Crystal & Symmetry & System & lab value & Functional & Result \\
\hline
Li2GeMoN4 & I-4 & - & - & DFT (PBEsol) & calculated E_gap 1.60 eV \\
ZrOsSn & P-62m & - & - & SevenNet-l3i5 (machine-learned potential) & formation energy from the elements -0.25 eV/atom \\
tetragonal PtS & - & under 6 GPa & PtS (P42/mmc) at ambient pressure: volume 18.36 Å³/atom (diffraction) & DFT-LDA & atomic volume 17.2 A^3/atom \\
Ca2BiSb2 & Immm & -2.4% biaxial strain in the (100) plane & - & r2SCAN meta-GGA & atomic volume 29.7 A^3/atom \\